tetragonal BaPd2Sb2 (#139), (112) surface; r2SCAN meta-GGA; surface energy σ: 0.61 J/m2
orthorhombic MnTeO3 (manganese tellurite) (#62); r2SCAN+U; maximum on-site magnetic moment: 4.26 μB; volume magnetization μ_0M: 0.00 T; energy of the lowest non-ferromagnetic order relative to the ferromagnetic state: -18 meV per magnetic atom
monoclinic RbLaMnWO6 (#4); r2SCAN+U; maximum on-site magnetic moment: 4.20 μB; volume magnetization μ_0M: 0.00 T; energy of the lowest non-ferromagnetic order relative to the ferromagnetic state: -3.9 meV per magnetic atom
tetragonal Mo2NiP (#121); r2SCAN meta-GGA; heat of formation: -0.29 eV per atom
monoclinic Ti5TaC3 (#12), (010) surface; r2SCAN meta-GGA; electron work function: 3.44 eV
orthorhombic CuNiMnO4 (#74), (001) surface; r2SCAN+U; surface energy σ: 1.19 J/m2
orthorhombic KSrVO4 (potassium strontium vanadate) (#19), treated as non-magnetic; r2SCAN meta-GGA; heat of formation: -2.88 eV per atom
rhombohedral YSb3Te6 (#160); HSE06 hybrid DFT; calculated smallest valence-to-conduction band separation at the same k-point: 0.84 eV; calculated SOC-corrected band gap: 0.40 eV
tetragonal ErCuSb2 (#129); r2SCAN+rVV10; cell volume per atom: 22.0 Å³ per atom
TiIrGe (Ima2), (101) surface; DFT (PBEsol); surface energy σ: 1.70 J/m2
α-germanium selenide; vdW-DF-cx; cell volume per atom: 22.4 Å³ per atom [experimental value: volume 22.91 Å³/atom (diffraction)]
GeI2F2 (C2/c); the study of doping limits (r2SCAN+rVV10, against HSE06's band edges); p-type doping limit above the VBM: 0.22 eV
rhombohedral InGeTe3 (#148); r2SCAN meta-GGA; density ρ: 5.66 g/cm3; E_compound − E_competing phases: -23 meV/atom; cohesion energy: 2.89 eV per atom
cubic Ba3AlO (#221); r2SCAN meta-GGA; cell volume per atom: 32.8 Å³ per atom
monoclinic Sc6As2S (#12), (310) surface; r2SCAN meta-GGA; r2SCAN E_ads(H2, molecular): -0.21 eV
cubic BaZrO3 (Pm-3m); r2SCAN (on a learned potential's structures, which DFT didn't relax again where its forces were small, with any size correction from that potential's own relaxations); diffusion barrier of interstitial copper along the most favourable path: 1.25 eV
Ti(CO3)2 (Pa-3), (111) surface; r2SCAN meta-GGA; surface energy σ: 0.65 J/m2
tetragonal CuInGeTe4 (#82); HSE06 hybrid DFT; calculated band gap: 1.03 eV
Ca2HfO4 (Pbca); r2SCAN+U, scaled to measurement; Mn²⁺ luminescence energy from r2SCAN+U: 2.05 eV
orthorhombic GdYGa2O6 (#26); r2SCAN meta-GGA; maximum on-site magnetic moment: 6.86 μB; volume magnetization μ_0M: 0.00 T; energy of the lowest non-ferromagnetic order relative to the ferromagnetic state: -1 meV per magnetic atom
hexagonal Cs3Te2S (#189); HSE06 hybrid DFT; calculated band gap: 1.37 eV
hexagonal Zr3Cu4Ge2 (#189); RPBE (remark: −2.70 eV on another face); S adsorption energy (RPBE): -3.12 eV
tetragonal Ga2AsSe (#123), (110) surface; DFT (PBEsol); electron work function: 4.53 eV
rhombohedral Mg2PdAl3 (#166), (02-21) surface; r2SCAN meta-GGA; surface energy σ: 0.93 J/m2